Formula, Symmetry, Case, Theory, Remark, Result, experiment
NaErCl4, "P2/c, #13", T = 300 K, r²SCAN+rVV10, -, lattice thermal conductivity (a) 0.85 W/(m K); lattice thermal conductivity (b) 0.90 W/(m K); lattice thermal conductivity (c) 1.2 W/(m K), -
Bi2Sn4Se7, C2/m, holes, HSE06+SOC, -, Seebeck coefficient at 600 K (doping 1e+18 per cm³) -50 μV/K; Seebeck coefficient at 600 K (doping 1e+19 per cm³) -46 μV/K; Seebeck coefficient at 600 K (doping 1e+20 per cm³) 1 μV/K; Seebeck coefficient at 600 K (doping 1e+21 per cm³) 48 μV/K, -
Ba2As, "I4/mmm, #139", -, r²SCAN+rVV10, -, volume 37.0 Å³/atom, volume = 38.07 Å³/atom (diffraction)
YTiO3, Cc, -, r²SCAN+U, -, rms displacement along one axis at 0 K (Y) 0.035 Å; rms displacement along one axis at 0 K (Ti) 0.040 Å; rms displacement along one axis at 0 K (O) 0.054 Å, -
AgBi5S8, "F-43m, #216", -, r²SCAN and r²SCAN+rVV10, -, highest polar longitudinal frequency 278 cm-1, -
RaAc2PtO5, "P4/mbm, #127", T = 600 K, r2SCAN meta-GGA, -, median free path (heat carriers) 2.7 nm; median speed (heat carriers) 2.0 km/s; median lifetime (heat carriers) 2.1 ps, -
MgSe, R3m, -, r²SCAN and r²SCAN+rVV10, signs depend on the cell's orientation, ions' part of the Pockels coefficient (r33) 1.11 pm/V; ions' part of the Pockels coefficient (r13) -0.45 pm/V; ions' part of the Pockels coefficient (r22) 0.19 pm/V; ions' part of the Pockels coefficient (r51) -0.39 pm/V, -
Ba2ZnAs2, "Ibam, #72", conduction-band electrons, HSE06+SOC, -, "highest power factor over relaxation time (with a coefficient of at least 100 microvolt per K, 300 K) 3.8 ×10¹⁰ W/(m K² s); highest power factor over relaxation time (with a coefficient of at least 100 microvolt per K, 600 K) 30 ×10¹⁰ W/(m K² s)", -
CuP10, "P-1, #2", conduction-band electrons, r²SCAN+SOC, "The undoped crystal's own electrons and holes change the coefficient by 10 μV/K or more up to 10¹⁸ per cm³ at 900 K, and the second set's often at heavier doping and lower temperature too. Those values hang on the gap, and on giving electrons and holes the same relaxation time. r2SCAN usually makes a gap too narrow. HSE06 gives these bands a gap of 1.67 eV", highest power factor over relaxation time (300 K) 11 ×10¹⁰ W/(m K² s); highest power factor over relaxation time (600 K) 19 ×10¹⁰ W/(m K² s); highest power factor over relaxation time (900 K) 23 ×10¹⁰ W/(m K² s), -
YRu2Si2, "I4/mmm, #139", -, r2SCAN meta-GGA, -, phonon-limited resistivity at 300 K 15.0 μΩ cm, -
CuBSeS, "Cc, #9", -, r2SCAN meta-GGA, signs depend on the cell's orientation, Pockels coefficient (r21) 0.13 pm/V; Pockels coefficient (r31) 0.09 pm/V; Pockels coefficient (r53) 0.09 pm/V; Pockels coefficient (r33) 0.07 pm/V, -
C6H8CdCl2N2, "P2_1/m, #11", -, r²SCAN+rVV10, -, vibrational free energy (50 K) 201 meV/atom; vibrational free energy (100 K) 199 meV/atom; vibrational free energy (200 K) 191 meV/atom; vibrational free energy (298 K) 180 meV/atom; vibrational free energy (600 K) 124 meV/atom; vibrational free energy (1000 K) 10 meV/atom, -